Computed values

- antifluorite Li2Se (space group Fm-3m, #225), under an applied pressure of 1.5 GPa: PBEsol bulk modulus 41 GPa
- rock-salt NbC (space group Fm-3m, #225), under an applied pressure of 6 GPa: PET-OMAD-S (machine-learned potential) bulk modulus 296 GPa; vs experimental value: NbC (Fm-3m) at ambient pressure: bulk modulus 300 GPa (ultrasonic)
- NbTa2C3 (space group P-3m1): PET-OMat-S (machine-learned potential) bulk modulus 304 GPa
- ZnOsO4 (space group P2/c, #13): MACE-MPA-0 (machine-learned potential) bulk modulus 117 GPa
- c-BN, under an applied pressure of 6 GPa: PBEsol bulk modulus 407 GPa; vs experimental value: BN (zincblende, F-43m) at ambient pressure: bulk modulus 382 GPa (angle-dispersive XRD)
- layered LiRhO2 (space group R-3m, #166): PET-OMAD-S (machine-learned potential) bulk modulus 121 GPa
- Zr4C3N (space group Pm-3m, #221): PET-OMAD-S (machine-learned potential) bulk modulus 221 GPa
- WAlN2 (space group P3m1, #156): PBEsol bulk modulus 253 GPa
- YGaN2 (space group P3m1): PBEsol bulk modulus 130 GPa
- GaAl2P2Sb (space group P3m1, #156): PBEsol bulk modulus 73 GPa
- Hf4Ni4SnGe3 (space group P-43m, #215): PBEsol bulk modulus 153 GPa
- 2H-SiC (space group P63mc, #186), ε_biax = -0.8% in the (11-20) plane: PBEsol bulk modulus 234 GPa; vs experimental value: unstrained SiC (phase not stated): bulk modulus 220 GPa (approximate)
- YScGaN3 (space group P3m1): PBEsol bulk modulus 195 GPa
- HAlO2 (space group Pmn21, #31): PBEsol bulk modulus 179 GPa; vs experimental value: bulk modulus 152 GPa (powder, static compression)
- TaIr2Al (space group P4/mmm, #123): r²SCAN bulk modulus 274 GPa
- HfWNbC3 (space group P3m1, #156): PET-OMAD-S (machine-learned potential) bulk modulus 287 GPa